| Compound | Space group | measured | Method | Remark | Result |
|---|---|---|---|---|---|
| Sr10Mn7Re8O44 | R-3 | - | r2SCAN+U | the magnetic order is undecided | largest atomic magnetic moment 4.21 Bohr magnetons; net magnetization 0.16 T; absolute DOS spin polarization at EF 98 %; energy advantage of parallel spin alignment over the best alternative arrangement -13 meV per magnetic atom |
| MgVO3 | C2/m | MgVO3 (Cmmm): volume = 13.88 Å³/atom (diffraction) | the learned potential PET-OMATPES, at its own relaxed structure and not DFT's | - | mean atomic volume of the MLFF-optimized structure 13.94 Å^3/atom; ML-potential energy of formation for structures optimised with the same potential -2.741 eV per atom; energy relative to competing phases from a machine-learning potential at its own optimized geometries 31 meV/atom |
| Sr2BC2N2(CN) | Cm | - | DFT (PBEsol) | - | magnetic moment per atom 0.0 μB/atom |
| cubic KCdF3 | - | - | PBE0 | - | magnetic moment per atom 0.0 μB/atom |
| K2NaCoCl6 | R-3, rhombohedral | - | r2SCAN+rVV10 | - | average volume per atom 23 Å^3/atom |
| Rb2Pt2Pb | Ibam | - | r2SCAN meta-GGA | - | ρ 7.06 g/cm³; cohesion energy 3.12 eV per atom; total DOS at the Fermi energy 0.45 per eV per atom |
| LaPtBe | I41md | - | r2SCAN meta-GGA | - | magnetic moment per atom 0.0 μB/atom |
| Na3AuO3 | P4_2/mnm, tetragonal | - | r2SCAN meta-GGA | - | average volume per atom 14 Å^3/atom |